{"formula": "Sr6S5Se", "sg": "C2/m", "xc": "GGA-PBEsol", "calculated band gap [eV]": 2.23}
{"formula": "Ca2CdS3", "sg": "Immm, No. 71", "xc": "r2SCAN+D3(BJ)-ATM", "remark": "without LO-TO splitting", "highest zone-center phonon [cm-1]": 431}
{"formula": "LaPd4Cu", "sg": "Cmmm, No. 65", "xc": "PET-OMat-S (machine-learned potential)", "volume [Å³/atom]": 18.2}
{"formula": "VMnSe2", "sg": "P-4m2, No. 115", "xc": "vdW-DF-C09", "magnetic moment [μB/atom]": 0.00}
{"formula": "Cs2SiP2", "sg": "Ibam, No. 72", "xc": "HLE17", "calculated smallest direct gap [eV]": 2.493}
{"formula": "chalcopyrite MgSiAs2", "sg": "I-42d", "xc": "HSE", "calculated smallest direct gap [eV]": 1.839, "lab value": "band gap = 1.83 eV"}
{"formula": "LaLi5F8", "sg": "I-4m2, No. 119", "xc": "optB88-vdW", "volume [Å³/atom]": 11.3}
{"formula": "HfNiSi", "sg": "P4/nmm", "xc": "N12", "density of states within about 0.2 eV of the Fermi level [states/eV per atom]": 0.475, "shear modulus (Hill average) [GPa]": 102.2, "Young's modulus (Hill average) [GPa]": 259.4, "elastic constant C11 [GPa]": 295.3, "elastic constant C12 [GPa]": 125.3, "elastic constant C13 [GPa]": 130.0}
{"formula": "Cu2HgGeSe2Te2", "sg": "Fmm2", "case": "+1.6% biaxial strain in the (010) plane", "xc": "r²SCAN", "remark": "without LO-TO splitting", "highest zone-center phonon [cm-1]": 233}
{"formula": "GeSi9C2", "sg": "Pmm2", "case": "+0.8% uniaxial strain along [100]", "xc": "HSE", "energy relative to the unstrained cell [meV/atom]": 0.682, "uniaxial stress, positive in tension [GPa]": 1.619}
{"formula": "CsAuZnTe2", "sg": "Cmme", "xc": "evGW0@PBEsol", "calculated band gap [eV]": 2.33}
{"formula": "Au4Zn3", "sg": "I4/mmm", "xc": "GGA-PBEsol", "density of states within about 0.2 eV of the Fermi level [states/eV per atom]": 0.293}
{"formula": "ZrPtGeSi", "sg": "Pmn21, No. 31", "xc": "r²SCAN", "density of states within about 0.2 eV of the Fermi level [states/eV per atom]": 0.318}
{"formula": "HgBe2S2Se", "sg": "R3m, No. 160", "xc": "HSE", "lowest optical phonon at the zone centre (negative if imaginary) [cm⁻¹]": 45.55}
{"formula": "Ga2AlP3", "sg": "C222, No. 21", "case": "on the lattice of Ga2AlAs3", "xc": "r²SCAN", "mean distance to the nearest neighbour [Å]": 2.454, "mean distance from the P site to its 4 nearest neighbours [Å]": 2.456}
{"formula": "PdNiSi2", "sg": "Pmn21, No. 31", "xc": "r²SCAN", "electron-phonon coupling constant λ": 0.320, "electrons' mean free path at 300 K [nm]": 10.00}
{"formula": "GaAlAsSb", "sg": "Pmm2", "case": "-1.6% biaxial strain in the (001) plane", "xc": "r²SCAN", "energy relative to the unstrained cell [meV/atom]": 4.372, "mean in-plane stress, positive in tension [GPa]": -1.737}
{"formula": "montroydite (mercury monoxide)", "sg": "Pnma, No. 62", "case": "+2% biaxial strain in the (001) plane", "xc": "GW (G0W0 from r2SCAN)", "calculated band gap [eV]": 2.67, "lab value": "unstrained HgO (Pnma): band gap = 2.2 eV"}
{"formula": "PbZnS2", "sg": "R-3m", "xc": "DFT-LDA", "formation energy [eV/atom]": -0.57}
{"formula": "In3AlAs2P2", "sg": "Cmm2, No. 35", "xc": "HISS+SOC", "calculated band gap [eV]": 1.83}
{"formula": "SrCaSn3O8", "sg": "Cm, No. 8", "xc": "GGA-PBEsol", "electron effective mass [m_e]": 0.35}
{"formula": "Zr3TiN4O2", "sg": "Amm2, No. 38", "xc": "r2SCAN+D3(BJ)-ATM", "remark": "doubtful", "electron effective mass [m_e]": 0.39}
{"formula": "CuAl2-type In2Cu", "xc": "r²SCAN", "remark": "without LO-TO splitting", "highest zone-center phonon [cm-1]": 165}
{"formula": "MgGa2Te4", "sg": "P-42m", "xc": "HSE", "volume [Å³/atom]": 32.5}
{"formula": "Ti3MgC", "sg": "Pm-3m, No. 221", "xc": "GGA-PBEsol", "lowest optical phonon at the zone centre (negative if imaginary) [cm⁻¹]": 216.3}
{"formula": "Hg2Ge2P3Sb", "sg": "C2, No. 5", "xc": "PET-OMat-S+D3(BJ) (machine-learned potential)", "volume [Å³/atom]": 24.4}
{"formula": "ScAl2N3", "sg": "I-4m2, No. 119", "case": "at 2.5 GPa", "xc": "mTASK", "calculated band gap [eV]": 3.74}
{"formula": "InGaAl2N4", "sg": "R-3m", "xc": "GGA-PBEsol", "calculated band gap [eV]": 2.05}
{"formula": "ordered ScSe0.5Te0.5", "sg": "R-3m, No. 166", "xc": "SOGGA", "density of states within about 0.2 eV of the Fermi level [states/eV per atom]": 0.546, "mean Fermi velocity [10⁵ m/s]": 3.461}
{"formula": "Sr2Co3Ge", "sg": "R-3m, No. 166", "xc": "MACE-MPA-0 (machine-learned potential)", "formation energy [eV/atom]": 0.12}
{"formula": "BaCuSi2P3", "sg": "P21/m, No. 11", "xc": "TASK", "electron effective mass [m_e]": 0.36}
{"formula": "molybdenum dioxydibromide", "sg": "Cc, No. 9", "xc": "r2SCAN+rVV10", "remark": "without LO-TO splitting", "highest zone-center phonon [cm-1]": 943}